Computed values

* cobalt vanadium oxide CoVO₄ (#63): r2SCAN+U magnitude of CQ(V) 4.29 MHz, maximum vanadium nuclear quadrupole resonance (NQR) frequency 0.909 MHz
* yttrium rhodium antimonide YRhSb (#62): r²SCAN compression modulus 120 GPa
* LiHfPtIn (F-43m): r²SCAN DOS effective mass md* of the conduction band 2.7 m0, NC (300 K) 1.1e+20 per cm³, ΔE to next CB 0.90 eV, valence-band hole effective mass 0.60 m0, m*_DOS,h 3.8 m0, effective density of states in the valence band at 300 K 1.8e+20 per cm³
* strontium calcium copper oxide SrCaCu₂O₄ (#38): r2SCAN shifted to the HSE06 gap index of refraction for a-polarized light (589 nm) 2.89, index of refraction along b at a wavelength of 589 nm 1.84, n (E ∥ c, λ = 589 nm) 2.06
* GdTa4O12 (Pm): r²SCAN C11 188 GPa, C12 59.9 GPa, C13 73.4 GPa, C22 245 GPa, C23 69.6 GPa, C33 212 GPa
* Fr2NaEuI6 (Fm-3m): r2SCAN+rVV10 total DOS at the Fermi energy calculated with SOC 0.54 per eV per atom
* ThReB4 (Cmmm): r²SCAN interband ε2 at 0.5 eV 24, interband ε2 at 0.75 eV 22, interband ε2 at 1 eV 17, interband ε2 at 1.25 eV 20, interband ε2 at 1.5 eV 15, interband ε2 at 2 eV 14
* AuTeI (P21/c): r2SCAN+rVV10 mean atomic volume 32.8 Å3/atom; vs measured: volume = 32.36 Å³/atom (diffraction)